{"compound": "AlSb", "method": "r2SCAN+rVV10", "remark": "doubtful: it includes the strain energy of another functional's geometry", "E_f [eV/atom]": -0.23, "expt.": "formation enthalpy = -50.4 kJ/mol"}
{"compound": "trigonal ZrTi", "space_group": "No. 164", "method": "PBEsol", "mean atomic volume [Å3/atom]": 19.6}
{"compound": "rhombohedral LaIn₂ScO₆", "space_group": "No. 146", "method": "LDA", "remark": "doubtful: it includes the strain energy of another functional's geometry", "mixing energy relative to In₃ScO₆ and La₃ScO₆ in the R3 structure [meV/atom]": -4.114}
{"compound": "L12 PtNi₃", "system": "(111) slab, 4.2 Å thick film", "method": "LDA", "net magnetic moment μ [μB/atom]": 0.64}
{"compound": "rhombohedral RuIr", "space_group": "No. 166", "system": "(11-20) slab, 4.0 Å thick film", "method": "PBEsol", "density of states within about 0.2 eV of the Fermi energy [states/eV per atom]": 1.132}
{"compound": "monoclinic SnGe₃Si₂N₈", "space_group": "No. 6", "system": "neutral nitrogen vacancy defect (site 4 of 8), simulation box of 28 atoms", "method": "r2SCAN", "remark": "doubtful", "total spin moment ms of the cell [μ_B]": 0.500, "largest local magnetic moment (spin contribution) [μ_B]": 0.032}
{"compound": "tetragonal MgHg₄Te₅", "space_group": "No. 119", "system": "substitutional antimony impurity at the tellurium site (site 2 of 3), 20% Sb-doped", "method": "PBEsol", "calculated energy of the lowest unoccupied state relative to the highest occupied state [eV]": 0.000}
{"compound": "orthorhombic Bi₄O₄Cl₃Br", "space_group": "No. 38", "system": "two-dimensional crystal, 2-layer stack", "method": "PBE+D3(BJ)", "electron affinity [eV]": 4.80}
{"compound": "anti-rutile Ti₂N", "system": "(001) slab, 7.6 Å thick film", "method": "RPBE", "work function [eV]": 2.49}
{"compound": "cubic Cs₃GaCl₆", "space_group": "No. 225", "method": "PET-OMat-S (machine-learned potential)", "E_f [eV/atom]": -1.81}
{"compound": "CuPt-ordered InAlP₂", "system": "(11-20) slab, 6.1 Å thick film", "method": "HSE06@PBE", "electron affinity [eV]": 4.58}
{"compound": "rock-salt HfN", "space_group": "Fm-3m", "method": "LDA", "mean atomic volume [Å3/atom]": 11.1, "expt.": "volume = 11.53 Å³/atom (diffraction)"}
{"compound": "MgCaO2", "space_group": "R-3m", "system": "(10-10) surface, 4.6 Å film", "method": "PBEsol", "E_surf [J m-2]": 1.74}
{"compound": "triclinic In₃GaAl₂N₆", "space_group": "No. 1", "system": "substitutional phosphorus impurity at the nitrogen site (site 2 of 6), substituted fraction x = 1/12", "method": "SCAN", "remark": "doubtful: it includes the strain energy of another functional's geometry", "substitution energy E_sub [eV]": 2.60}
{"compound": "monoclinic Pd₆Bi₃SbSe₄", "space_group": "No. 8", "method": "PET-OMAD-S (machine-learned potential)", "polycrystalline transverse sound velocity [km/s]": 1.250, "Debye characteristic temperature from elastic data [K]": 152.7}
{"compound": "rock-salt NaI", "method": "r2SCAN", "mean atomic volume [Å3/atom]": 33.5, "expt.": "volume = 33.90 Å³/atom (diffraction)"}